Computed values

cubic Si₃N₄, point defect Pd_Si (6-fold site), 16.7% Pd | PBEsol | calculated largest gap near EF: 1.424 eV | calculated E_gap (HOMO-LUMO): 1.424 eV [observed: undoped Si3N4 (cubic spinel, Fd-3m): band gap = 4.8 eV (powder, soft X-ray absorption and emission spectroscopy)]
CoPt₂ (space group P-62m), (10-10) slab, 6.3 Å film | PBEsol | work function: 5.42 eV
CsCl-type VRu, point defect Cr_V, 25% Cr | r²SCAN | electronic DOS in a window of about ±0.4 eV centered on the Fermi energy: 0.892 states/eV per atom | spin polarization P close to the Fermi level: 58.89 % | total spin moment per cell: 4.506 μB | maximum local spin moment: 2.967 μB
SrY₂Te₄ (space group P2/m), point defect V_Y⁰ (site 1 of 2), 28-atom cell | mBEEF (remark: doubtful) | total spin moment per cell: 1.006 μB | maximum local spin moment: 0.113 μB
HfMoFe₄ (space group F-43m), point defect V_Mo⁰, 24-atom cell | PBEsol | electronic DOS in a window of about ±0.4 eV centered on the Fermi energy: 1.240 states/eV per atom | spin polarization P close to the Fermi level: -1.60 % | total spin moment per cell: 21.68 μB | maximum local spin moment: 1.511 μB
Rh3Ga (space group Pm-3m) | PBEsol (remark: without LO-TO splitting) | highest Γ-point phonon frequency: 231 cm^-1
Fe4NiAl5 (space group P4/mmm), (110) surface, 6.1 Å film | BEEF-vdW (remark: doubtful) | spin polarization P close to the Fermi level: -55.59 %
Ni₂SiO₄ spinel | TM (remark: doubtful) | volume: 9.3 A^3/atom [observed: volume = 9.30 Å³/atom (293 K, diffraction)]
As₂O₃ (space group C2), nanosheet, 2 layers | HSE06+D3 | calculated minimum direct band gap: 5.400 eV [observed: bulk As2O3 (monoclinic, P21/c): band gap = 4.0 eV]
Zr₃Mo₃N₄ (space group R32), point defect Ta_Zr, 1 in 12 | HSE06 | substitutional energy: 0.97 eV
Co₈In (space group I4/mmm), (001) slab, 3.6 Å film | r²SCAN | electronic DOS in a window of about ±0.2 eV centered on the Fermi energy: 0.657 states/eV per atom | spin polarization P close to the Fermi level: -53.21 % | maximum local spin moment: 1.995 μB
MoSi2-type Au2Al (space group I4/mmm) | HSE06 | electronic DOS in a window of about ±0.4 eV centered on the Fermi energy: 0.203 states/eV per atom
CuAgSiSSe₂ (space group P2₁) | PBEsol | mixing enthalpy with respect to Cmc21 Cu₂SiSSe₂ and Cmc21 Ag₂SiSSe₂: 3.190 meV atom⁻¹ | hole effective mass mh* harmonically averaged over directions: 0.752 m_0
fergusonite YNbO₄ (space group C2/c), point defect Ag_Y, 1 in 8 | r2SCAN+D3(BJ)-ATM | substitutional energy: 12.40 eV
Nb₃MoS₇Se (space group R3m), point defect V_S⁰ (site 4 of 7), 36-atom cell, from the pure elements | SevenNet-0 (machine-learned potential) (remark: doubtful: it includes the strain energy of another functional's geometry) | formation energy: 2.48 eV
Mn₂Fe₂Pd₅PtNi₆ (space group Fmmm) | PBEsol | density: 10.78 g/cm^3 | average distance from each atom to its closest neighbor: 2.546 angstrom | a-axis length: 7.295 angstrom | length of lattice vector b: 7.391 angstrom | c: 14.87 angstrom | average distance from Pt to its 12 nearest neighbors: 2.657 angstrom